{"formula": "Al3GaN4", "sg": "#221", "xc": "DFT-PBEsol", "computed band-gap energy [eV]": 1.77, "lab value": "Al0.75Ga0.25N (alloy, wurtzite, P63mc): band gap 5.25 eV (film, 300 K, deep-UV photoluminescence)"}
{"formula": "orthorhombic iron tetraboride", "case": "(100) biaxial strain, ε = -0.8%", "xc": "DFT-PBEsol", "computed band-gap energy [eV]": 0.00, "lab value": "unstrained FeB4 (Pnnm): band gap 0 eV (a metal, no gap)"}
{"formula": "HfN2W", "sg": "#187", "case": "(0001) biaxial strain, ε = +1.5%", "xc": "DFT-r2SCAN", "unit-cell parameter a [Å]": 2.989, "c [Å]": 5.693, "mass density [g/cm^3]": 14.72, "mean distance to the closest neighbouring atom [Å]": 2.198, "distance from nitrogen to the closest atom in its first coordination shell [Å]": 2.156, "maximum distance from N to its first-shell neighbors [Å]": 2.586}
{"formula": "Ga5AlN6", "sg": "P3m1", "case": "+0.8% biaxial strain in the (0001) plane", "xc": "DFT-PBEsol", "out-of-plane strain ε⊥ for the (0001) orientation [%]": -0.390}
{"formula": "rock-salt AgBr", "sg": "Fm-3m", "case": "-1% biaxial strain in the (111) plane", "xc": "GFN1-xTB (tight binding)", "frequency of the lowest Γ-point optical mode (negative values denote imaginary frequencies) [cm⁻¹]": 64.32}
{"formula": "CaO6SrTi2", "sg": "#121", "case": "(001) biaxial strain, ε = -1.6%", "xc": "MACE-MPA-0 (machine-learned potential)", "atomic volume [Å³/atom]": 11.6}
{"formula": "In4PSb3", "sg": "#215", "case": "ε_[110] = -0.75%, uniaxial", "xc": "MACE-MPA-0+D3(BJ) (machine-learned potential)", "E_strained − E_unstrained [meV/atom]": 0.279, "axial stress under uniaxial loading (tensile positive) [GPa]": -0.369}
{"formula": "Al2GaInN4", "sg": "#6", "xc": "DFT-r2SCAN", "atomic volume [Å³/atom]": 11.8}
{"formula": "hafnium zirconate (HfZrO4)", "sg": "#115", "case": "(100)-plane biaxial strain: +3%, cell clamped out of plane", "xc": "DFT-r2SCAN", "remark": "without LO-TO splitting", "maximum zone-center phonon frequency (no LO-TO splitting) [cm⁻¹]": 625}
{"formula": "C2MoSiTi2", "sg": "#187", "xc": "DFT-r2SCAN", "mass density [g/cm^3]": 5.661, "mean distance to the closest neighbouring atom [Å]": 2.207, "unit-cell parameter a [Å]": 3.077, "c [Å]": 17.44, "average of the 3 shortest interatomic distances from the Mo site [Å]": 2.122}
{"formula": "GeSiTi2", "sg": "#47", "xc": "DFT-PBEsol", "unit-cell parameter a [Å]": 3.626, "cell parameter along the b axis [Å]": 3.771, "c [Å]": 4.347, "mass density [g/cm^3]": 5.489, "mean distance to the closest neighbouring atom [Å]": 2.616, "distance from titanium to the closest atom in its first coordination shell [Å]": 2.616}
{"formula": "AlAsGa3P3", "sg": "#160", "xc": "DFT (LDA)", "hole conductivity effective mass (directional harmonic mean) [m₀]": 0.205}
{"formula": "Al2As2InP", "sg": "#44", "xc": "DFT-PBE", "frequency of the lowest Γ-point optical mode (negative values denote imaginary frequencies) [cm⁻¹]": 75.92, "ε∞ (isotropic average)": 10.18, "isotropically averaged refractive index n(λ → ∞)": 3.191}
{"formula": "gallium mononitride (GaN)", "case": "(0001) biaxial strain, ε = -0.5%", "xc": "PET-MAD-S 1.6+D3(BJ) (machine-learned potential)", "E_strained − E_unstrained [meV/atom]": 0.797, "half-trace of the in-plane stress tensor (compression negative) [GPa]": -2.259}
{"formula": "MoRh", "sg": "R-3m", "xc": "DFT-PBEsol", "unit-cell parameter a [Å]": 2.721, "c [Å]": 13.43, "mass density [g/cm^3]": 11.50, "mean distance to the closest neighbouring atom [Å]": 2.721, "distance from rhodium to the closest atom in its first coordination shell [Å]": 2.721, "maximum distance from Rh to its first-shell neighbors [Å]": 2.734}
{"formula": "AlInN3Sc", "sg": "#107", "case": "(001) biaxial strain, ε = +1.5%", "xc": "DFT-HSE06", "computed smallest direct gap [eV]": 2.165}
{"formula": "2H-copper indium oxide", "xc": "DFT-r2SCAN", "computed smallest direct gap [eV]": 1.181}
{"formula": "rhombohedral lead zirconium oxide", "sg": "#160", "xc": "SevenNet-l3i5 (machine-learned potential)", "formation enthalpy [eV per atom]": -2.43}
{"formula": "RbScNiN2", "sg": "P-4m2", "xc": "MACE-MPA-0 (machine-learned potential)", "formation enthalpy [eV per atom]": -0.45}
{"formula": "α-sodium vanadium trioxide", "case": "(001)-plane biaxial strain: +2%, cell clamped out of plane", "xc": "DFT-PBE", "remark": "doubtful", "hole conductivity effective mass (directional harmonic mean) [m₀]": 7.888}
{"formula": "N6W5Zr", "sg": "#12", "case": "at the lattice parameters of ZrNb5N6", "xc": "optB88-vdW", "DOS near EF (about ±0.4 eV) [states/eV per atom]": 0.559}
{"formula": "AlGaN2", "sg": "#160", "case": "(0001) biaxial strain, ε = +2%", "xc": "PET-MAD-S 1.6 (machine-learned potential)", "remark": "without LO-TO splitting", "maximum zone-center phonon frequency (no LO-TO splitting) [cm⁻¹]": 712}
{"formula": "Nb3W4", "sg": "#12", "case": "at the lattice parameters of W4Mo3", "xc": "DFT-PBE", "DOS near EF (about ±0.2 eV) [states/eV per atom]": 0.462}
{"formula": "AlGa2InO6", "sg": "#146", "case": "(0001) biaxial strain, ε = +1%", "xc": "mBJ", "remark": "doubtful", "hole conductivity effective mass (directional harmonic mean) [m₀]": 2.063}